CHGNet 0.3.0 (machine-learned potential) gives fluorite cerium(IV) oxide a volume of 13.6 Å³ per atom. Experimentally, CeO2 (Fm-3m) has a volume of 13.18 Å³/atom (298 K, diffraction).